## A15 Ti3Ir
r2SCAN+D3 results
length of lattice vector a: 4.972 Å
lab value: a = 5.008 Å (A15)

## KAg11V4O16 (potassium silver vanadium oxide) (Pbca)
B3LYP results
atomic volume: 16.0 A^3/atom

## Cs5P5Se12 (P-4), on the r2SCAN+rVV10 structure
G0W0 and the Bethe-Salpeter equation, for the lowest exciton, which may be dark or indirect results
remark: estimated for the indirect exciton, with the direct one at 2.50 eV
calculated optical band gap: 2.34 eV
lab value: optical gap = 2.17 eV (approximate absorption edge)

## C14 ScFe2 (P63/mmc)
PBE results
total magnetic moment per atom: 0.89 μ_B/atom
lab value: net moment = 0.773 μB/atom (at 4 K, from magnetisation isotherms, on a powder)

## PbO-type iron telluride
optB88-vdW results
remark: in its own antiferromagnetic order
total magnetic moment per atom: 0.00 μ_B/atom

## L12 Fe3Pt (Pm-3m)
PBE0 results
m_spin(Fe): 3.34 μB
m_spin(Pt): 0.28 μB
lab value: ordered moment = 2.7 μB (for Fe), ordered moment = 0.5 μB (ordered fcc, for Pt)

## LBO (lithium triborate)
PBE0 results
calculated min. direct gap: 9.08 eV
lab value: band gap = 7.78 eV (298 K, direct)

## YNi2B2C (yttrium nickel borocarbide) (I4/mmm), on the r2SCAN structure
RPA results
bulk modulus B: 183 GPa
lab value: bulk modulus = 200 GPa (298 K, compression under pressure)

## β-lithium gallate
HSE06+D3 results
C33: 168 GPa
C44: 54.8 GPa
C66: 54.6 GPa

## Ni31Si12 (nickel silicide) (P321)
optB88-vdW results
m_spin(Ni): 0.00 μB

## marcasite-type iron diselenide
optB86b-vdW results
shear modulus (isotropic average): 95.7 GPa
E_iso: 229 GPa
ν (polycrystalline): 0.198
C11: 226 GPa
C12: 48.7 GPa
C13: 90.7 GPa

## KTP-type potassium titanyl arsenate
PBE+D3 results
remark: of the electrons alone, at long wavelengths
refractive index n: 1.95
refractive index anisotropy (Δn): 0.130
lab value: size of the birefringence = 0.0863 (at 1064 nm)

## orthorhombic perovskite lanthanum gallate
r2SCAN0 results
bulk modulus B: 194 GPa
lab value: bulk modulus = 172 GPa (isothermal equation of state from diffraction to 2.2 GPa)

## rhombohedral chromium tribromide
r2SCAN+rVV10 results
cohesive energy per atom: 3.13 eV atom⁻¹
lab value: cohesive energy = 2.94 eV per atom (heats of formation)

## rock-salt lead telluride (Fm-3m)
r2SCAN+rVV10 results
length of lattice vector a: 6.492 Å
lab value: a = 6.45 Å (cubic NaCl type, 300 K)

## orthorhombic barium disilicate
B3LYP results
length of lattice vector a: 13.715 Å
b: 7.774 Å
cell parameter along the c axis: 4.712 Å
lab value: a = 13.512, b = 7.69, c = 4.634 Å (diffraction, on the paper's own axes)

## CsErZnSe3 (cesium erbium zinc selenide) (Cmcm)
r2SCAN+rVV10 results
remark: 4f levels left out
calculated min. direct gap: 2.63 eV
lab value: optical gap = 2.56 eV (for the face normal to the 10.9 Å axis, at an unstated temperature, by optical absorption, on a single crystal)

## bcc cesium
PBEsol results
total magnetic moment per atom: 0.00 μ_B/atom

## BaGa2Si2O8 (C2/c)
r2SCAN+rVV10 results
length of lattice vector a: 13.446 Å
b: 13.196 Å
cell parameter along the c axis: 8.711 Å
∠(a, c): 100.91 degrees

## orthorhombic yttrium orthoferrite (Pnma)
rev-vdW-DF2 results
atomic volume: 11.2 A^3/atom
lab value: volume = 11.19 Å³/atom (diffraction)

## Hg7InS6Cl5 (P-1), on the r2SCAN+rVV10 structure
G₀W₀@HSE06 results
calculated min. direct gap: 3.07 eV

## B2 LaMg (Pm-3m)
PET-OMATPES (a learned potential that was trained on r2SCAN), at its own relaxed structure and not DFT's results
E_f: -0.12 eV atom⁻¹
lab value: formation enthalpy = -24.3 kJ/mol (298 K)

## CsInCl3 (cesium indium chloride) (I4/m)
r2SCAN+rVV10 results
calculated bandgap energy: 2.09 eV
lab value: optical gap = 2.9 eV (charge-ordered distorted double perovskite, 300 K, optical absorbance in diamond anvil cell)

## chalcopyrite zinc tin phosphide
BLYP results
length of lattice vector a: 5.815 Å
cell parameter along the c axis: 11.657 Å
lab value: a = 5.65, c = 11.3 Å